{"compound": "Al4 Gd1 Mo2", "space_group": "I4/mmm", "method": "a learned potential, at 300 K with vibrations, on a structure that the potential relaxed and DFT didn't", "mean atomic volume at T = 300 K from a machine-learned force field with lattice vibrations [A^3/atom]": 17.30}
{"compound": "As1 Si1 Ti1", "space_group": "P4/nmm", "method": "r2SCAN meta-GGA", "electrical resistivity due to phonon scattering at 300 K along the least resistive direction [micro-ohm cm]": 16.44, "resistivity anisotropy ρ_max/ρ_min": 4.66, "ρ_ph(77 K) from Ziman's formula with r2SCAN [micro-ohm cm]": 2.58, "r2SCAN phonon-limited TCR at 300 K [% per K]": 0.39, "Drude mean free time of electrons at 300 K from the r2SCAN functional [fs]": 10.1, "r2SCAN plasma frequency [eV]": 4.66}
{"compound": "mercury(II) tungstate (HgWO4)", "space_group": "C2/c", "method": "r2SCAN+D4", "lowest optic-mode frequency ω_opt,min [cm-1]": 61, "frequency of the highest optical mode at the Γ point (LO–TO splitting included) [cm-1]": 957, "total width of the hyperbolic bands [cm-1]": 466, "lowest polar transverse optical phonon frequency ω_TO [cm-1]": 61}
{"compound": "Bi1 Mg1 Tl2", "space_group": "P4/mmm", "method": "r2SCAN meta-GGA", "net magnetization [μB per atom]": 0.0}
{"compound": "chalcopyrite magnesium silicon phosphide", "space_group": "I-42d", "method": "r2SCAN meta-GGA", "computed bandgap energy [eV]": 1.6, "observed": "band gap 2.34 eV (chalcopyrite, UV-vis-NIR transmittance)"}
{"compound": "Ag1 Au1 Mn3", "space_group": "I4mm", "method": "r2SCAN meta-GGA", "spin polarization P of the electric current (P < 0 for minority spin) [%]": 0.0, "ħω_p (minimum over directions) [eV]": 1.67, "ω_p (maximum over directions) [eV]": 4.93, "electron mean free path–resistivity product λρ_0 [10⁻¹⁶ Ω m²]": 17.2, "minimum ρλ over the transport axes [10⁻¹⁶ Ω m²]": 12.4, "ρλ figure of merit along the least favorable axis [10⁻¹⁶ Ω m²]": 75.6}
{"compound": "KPdPb", "space_group": "P21/m", "method": "r2SCAN meta-GGA", "net magnetization [μB per atom]": 0.0}
{"compound": "Cu3 Pd1 Zn4", "space_group": "Im-3m", "method": "r2SCAN meta-GGA", "volume per atom [A^3/atom]": 13}
{"compound": "NiAs-type cobalt monoantimonide", "method": "r2SCAN meta-GGA", "width of the hyperbolic energy window [eV]": 0.00, "CIE 1976 a,b chroma": 8, "CIELAB lightness": 68, "a*": 7, "b* (yellowness/blueness)": 3, "smallest principal plasma frequency ħω_p [eV]": 4.67}
{"compound": "Na2TiSi2O7·2H2O", "space_group": "C2", "method": "HSE06 hybrid DFT", "computed bandgap energy [eV]": 5.5}
{"compound": "F1 Pb1 S1 Tl1", "space_group": "R3m", "method": "r2SCAN+rVV10", "net magnetization [μB per atom]": 0.0}
{"compound": "C6 K5 Na1 O18", "space_group": "P1", "method": "DFT (PBEsol)", "formation energy from the elements [eV/atom]": -1.5}
{"compound": "Er2Pd6B", "space_group": "Fm-3m", "method": "r2SCAN meta-GGA", "remark": "4f moments left out", "net magnetization [μB per atom]": 0.0}
{"compound": "O4 Th1 Ti1", "space_group": "I4_1/a", "method": "r2SCAN meta-GGA", "ε_inf": 4.80, "lowest optical phonon frequency ω_opt(Γ) [cm-1]": 112, "frequency of the highest optical mode at the Γ point (LO–TO splitting included) [cm-1]": 812, "mean polar phonon frequency [cm-1]": 190}
{"compound": "C1 N1 O3 Ta1", "space_group": "C2/m", "method": "r2SCAN, of the electrons alone, at long wavelengths", "optical anisotropy Δn": 0.326, "n": 2.062}
{"compound": "F6 Li2 Mn1 Pb1", "space_group": "R3", "method": "r2SCAN+U", "polarisation switching energy barrier E_b [meV atom⁻¹]": 47.5}
{"compound": "O6 Ta2 V1", "space_group": "P4_2/mnm", "method": "r2SCAN meta-GGA", "ρ_calc [g/cm³]": 8.15, "energy above the convex hull of competing phases [meV atom⁻¹]": -47, "energy of cohesion [eV/atom]": 7.15}
{"compound": "Mo1 P2 Se2", "space_group": "P6_3/mmc", "method": "r2SCAN+D4", "conduction-band density of states effective mass [mₑ]": 1.98, "smallest vertical gap to the next band up among states near the conduction band edge [eV]": 0.00, "effective electron mass m_n* in the direction of lowest mass [mₑ]": 0.29, "electron effective mass in the heaviest direction [mₑ]": 1.55, "energy separation to the next conduction band at the CBM [eV]": 0.13, "hole DOS mass [mₑ]": 0.96}
{"compound": "Au1 Na3", "space_group": "Fm-3m", "method": "r2SCAN meta-GGA", "net magnetization [μB per atom]": 0.0}
{"compound": "Ca1 La2 O6 Sn1", "space_group": "R-3", "method": "DD-r2SCANH with spin-orbit coupling", "E_g^dir − E_g (DD-r2SCANH) [eV]": 0.33}
{"compound": "CuAl2-type Zr2Rh", "method": "r2SCAN meta-GGA", "formation energy from the elements [eV/atom]": -0.6}
{"compound": "H6 In1 La1", "space_group": "R-3", "system": "temperature: 300, bands: hse06, carriers: holes, doping: 19", "method": "strained cells' stresses (r2SCAN)", "longitudinal elastic modulus (AMSET input) [GPa]": 108}
{"compound": "F6 Lu1 Na1 Rb2", "space_group": "Fm-3m", "method": "r2SCAN, of the electrons alone, at long wavelengths", "n": 1.440, "optical anisotropy Δn": 0.000}
{"compound": "Bi2 Te1", "space_group": "P-3m1", "method": "r2SCAN meta-GGA", "volume per atom [A^3/atom]": 34}